DFT results

We ran MS1 on MgSe₂Zr (P6₃/mmc, No. 194) and found that its formation energy per atom is -1.30 eV/atom.

When TiSiC2 (R3m) (+2% biaxial strain in the (0001) plane, other dimensions held) is calculated with r2SCAN, the calculated bandgap is 1.34 eV.

We ran PBEsol on CaIn₂Zn₃ (P4/mmm, No. 123) and found that its max. Γ phonon freq. (computed cell) is 186.2 1/cm.

When BNbO₄ (F4̄3m, No. 216) is calculated with PBEsol+DMFT, the largest persistent d-electron local moment in the paramagnet is 0.000 μ_B and the largest instantaneous d-electron local moment is 1.413 μ_B.

We ran PBEsol on BiGaInN (Pm, No. 6) and found that its electronic density of states near the Fermi level (within about 0.2 eV) is 0.213 states/eV per atom.

We ran MACE-MPA-0+D3(BJ) (machine-learned potential) on AsIn₅O₂P₂S (Pmm2, No. 25) and found that its volume is 24.6 Å^3/atom.

When S₂Se₄V₂Zr (C2, No. 5) is calculated with rev-vdW-DF2, the magnetization M is 0.24 μB/atom.

When stannite Ag₂CoS₄Sn is calculated with LDA (remark: not the ground state), the electronic density of states near the Fermi level (within about 0.2 eV) is 0.524 states/eV per atom, the spin polarization ratio near the Fermi energy is -85.60 % and the maximum local spin moment is 2.139 μ_B.

When AlIn₃P₃Sb (Cm, No. 8) (with the lattice vectors of Ga₃AlP₃Sb) is calculated with LDA, the calculated bandgap is 0.24 eV.

When As₄Ga₃In₂Sb (R3m, No. 160) ((0001) biaxial strain, ε = -1%) is calculated with r2SCAN, the strain-induced change in total energy is 2.143 meV atom⁻¹ and the average in-plane stress (σ_xx + σ_yy)/2 (tensile > 0) is -1.322 GPa.

We ran PBEsol on silicon disulfide (P3₂21, No. 154) (at 4.5 GPa) and found that its lowest zone-centre optic mode frequency (negative when imaginary) is 78.85 1/cm, its ε_∞ (isotropic average) is 7.068, its long-wavelength refractive index n_∞ averaged over polarisation directions is 2.659 and its optical birefringence (extraordinary minus ordinary) is 0.184.

When Ag3Al2GaS6 (P31m) is calculated with PBEsol, the hole effective mass (harmonic mean over directions) is 0.629 m0, the Voigt–Reuss–Hill shear modulus is 32.83 GPa, the VRH-averaged elastic modulus E is 87.18 GPa, the max. Γ phonon freq. (computed cell) is 417.6 1/cm, the AgAlS₂–AgGaS₂ mixing energy (P3m1 endmembers as reference) is 1.390 meV atom⁻¹ and the Hill-averaged Poisson ratio is 0.328.

We ran optB88-vdW on Si₄TaTi (F222, No. 22) and found that its electronic density of states near the Fermi level (within about 0.4 eV) is 0.305 states/eV per atom.

We ran DD-r2SCANH on BaN₂Zr (P4/nmm, No. 129) and found that its calculated smallest direct gap is 2.254 eV. In experiments on it, the smallest direct gap is 1.99 eV (298 K, diffuse reflectance).

When GaSnZn₅ (P4/mmm, No. 123) is calculated with PBEsol, the lowest zone-centre optic mode frequency (negative when imaginary) is 23.72 1/cm.

We ran HSE06 on Mg₂O₃Zn (I4/mmm, No. 139) (under uniaxial strain of +1.2% in the [110] direction) and found that its calculated bandgap is 4.27 eV.